| formula | symmetry | system | method | remark | result | measured |
|---|---|---|---|---|---|---|
| C₄Ta₂Ti₃ | P3̄m1 | - | phonons alone in r2SCAN, at 300 K | - | electron MFP at 300 K from r²SCAN 11.9 nm | - |
| Ca₃OZn | Cmcm | (110) surface | r2SCAN | - | surface energy 0.5 J/m² | - |
| L12 Ir₃Ti | Pm3̄m | (221) surface | r2SCAN | - | surface energy 3.0 J/m² | - |
| CuCrO2 | P63/mmc | - | Boltzmann equation in the hybrid HSE06 | without scattering by spins | highest-to-lowest directional ratio of lattice thermal conductivity κ_l at 300 K obtained by solving the BTE with HSE06 1.26; lattice thermal conductivity along the least conductive direction at 300 K (BTE, HSE06) 70.89 W m-1 K-1; HSE06-BTE ⟨κ_l⟩ at 300 K 77.01 W m-1 K-1 | CuCrO2 (R-3m): thermal conductivity 5.5 W/(m K) (polycrystal, 300 K) |
| Bi₄O₁₁Ta₂ | P1̄ | - | DD-r2SCANH with spin-orbit coupling | - | theoretical band gap 4.1 eV | - |
| AgPbY | P6̄2m | - | r2SCAN | - | net magnetization 0.0 μB/atom | - |
| Sb2As3Se9 | P21/c | - | r2SCAN+rVV10 | - | volume 28 Å3/atom | - |
| LaN₃V | P2₁/c | temperature: 300 | r2SCAN | - | κ_L along c at 300 K (r2SCAN-BTE) 4.98 W m-1 K-1 | - |